When NbCo2 [Fd-3m, No. 227] (in the unit cell of NbRu2) is calculated with GGA-PBEsol, the density of states within about 0.2 eV of the Fermi energy is 1.927 states/eV per atom, the spin polarisation near the Fermi level is -9.17 % and the largest atomic spin magnetic moment is 1.297 μB.

We ran GGA-PBEsol on Fe3Pd [P-3m1, No. 164] and found that its density of states within about 0.4 eV of the Fermi energy is 1.248 states/eV per atom, its spin polarisation near the Fermi level is -56.64 % and its largest atomic spin magnetic moment is 2.857 μB.

We ran PET-OMat-S (machine-learned potential) on RuCo [Pm-3m, No. 221] (remark: doubtful: the cell is unstable against strain in DFT) and found that its C11 is 175.2 GPa, its C12 is 239.6 GPa and its C44 is 148.2 GPa.

When InGaS3 [R-3, No. 148] (+1.5% [0001] uniaxial strain, lateral dimensions fixed) is calculated with GGA-PBE (remark: doubtful: the gap is so narrow that the bands may be crossed or inverted), the calculated bandgap is 0.12 eV. As measured, unstrained InGaS3 (P61) has a band gap of 2.73 eV (imaging spectroscopic ellipsometry).

When HfZrSe4 [I-4m2] is calculated with GGA-PBE, the volume is 27.1 Å3/atom.

We ran vdW-DF2 on TiMo2Si2C5 [R3m, No. 160] and found that its volume is 12.7 Å3/atom.

We ran GGA-PBE on Sc2TiSiO7 [Cm, No. 8] (-2.4% isotropic strain within the (001) plane) and found that its a-axis lattice constant is 6.310 angstrom, its b lattice parameter is 8.561 angstrom, its unit-cell parameter c is 5.110 angstrom, its ρ_calc is 3.406 g/cm³, its average nearest-neighbor distance ⟨dNN⟩ is 1.782 angstrom and its shortest O–neighbor distance in the first coordination shell is 1.623 angstrom.

We ran GGA-PBE on Ca2BiTaO6 [P4/mmm, No. 123] (remark: doubtful) and found that its density of states within about 0.2 eV of the Fermi energy is 0.101 states/eV per atom.

When Cs2Ca2Cl5Br [Cmmm, No. 65] is calculated with rev-vdW-DF2, the volume is 32.4 Å3/atom.

We ran GGA-PBE on TiVS2Se2 [P3m1, No. 156] and found that its largest atomic spin magnetic moment is 1.036 μB.

When HfTiV2O8 [Cm, No. 8] is calculated with r²SCAN (remark: doubtful: it includes the strain energy of another functional's geometry), the ΔHf is -3.05 eV per atom.

When KO3Cl [Pnma, No. 62] is calculated with MACE-MPA-0 (machine-learned potential), the ΔHf is -0.94 eV per atom. As measured, KO3Cl (P21/m) has a formation enthalpy of -397.7 kJ/mol, or -0.8244 eV/atom (298.15 K, National Bureau of Standards evaluation of thermochemical measurements).